First-principles data

When a slab model of the (111) surface of NbIr3 (about 9 Å thick, with Co for the outermost Ir) is calculated with DFT-PBEsol, the E_vac − EF is 4.59 eV.

We ran rev-vdW-DF2 on the (111) facet of Rh (6.6 Å film) and found that its E_vac − EF is 5.36 eV. In the lab, it shows a work function of 5.6 eV ((111) face).

We ran DFT-PBEsol on the (10-11) facet of PtCu4 (R-3m, #166) (6.8 Å film) and found that its E_vac − EF is 4.86 eV.

We ran DFT-r2SCAN on the (100) facet of Hf4N3 (I4/mmm, #139) (6.7 Å film) and found that its E_vac − EF is 2.72 eV.

We ran DFT-PBEsol on the (10-10) facet of CV2 (P-3m1, #164) (9.9 Å film) and found that its E_vac − EF is 3.30 eV.

We ran DFT-r2SCAN on the (001) facet of In (I-43d, #220) (5.6 Å film) (remark: doubtful) and found that its E_vac − EF is 3.98 eV. In the lab, In (tetragonal, In type, I4/mmm) shows a work function of 4.08 eV.

When the (11-20) facet of CuSi2P3 (P3m1, #156) (5.6 Å film) is calculated with DFT (LDA), the E_vac − EF is 5.15 eV.

When the (001) surface of Ti2Ag (I4/mmm) (11.8 Å film) is calculated with PBE+rVV10L, the E_vac − EF is 4.16 eV.

When the (10-10) surface of hcp Zn (P63/mmc) (6.8 Å film) is calculated with DFT-PBEsol, the E_vac − EF is 4.50 eV. Measurements on Zn (hcp, P63/mmc) find a work function of 4.3 eV.

We ran DFT (LDA) on the (110) surface of NiCuAl (Imm2) (10.5 Å film) and found that its E_vac − EF is 5.04 eV.

When the (010) facet of ZrTiSi2 (P2_1/m, #11) (7.4 Å film) is calculated with DFT-PBEsol, the E_vac − EF is 3.76 eV.

When a 2D slab of NbS2 (P-3m1, #164) (3 layers) is calculated with rSCAN, the E_vac − EF is 5.57 eV.

We ran DFT-PBE on the (11-20) surface of MgFeB4 (P6/mmm) (4.5 Å film) and found that its E_vac − EF is 4.79 eV.

When the (10-10) surface of delta′-NbN (P63/mmc) (7.7 Å film) is calculated with DFT-PBEsol, the E_vac − EF is 3.63 eV. When NbN (phase not stated) is measured, the work function is 3.92 eV.

When Sc substituting for Hf (next to 1 S and 5 Se) in a sheet of Hf2ZrS2Se4 (1 in 6) is calculated with DFT-r2SCAN, the E_vac − EF is 6.45 eV.

When the (110) facet of PbGe (F-43m, #216) (18.2 Å film) is calculated with AM05, the E_vac − EF is 4.13 eV.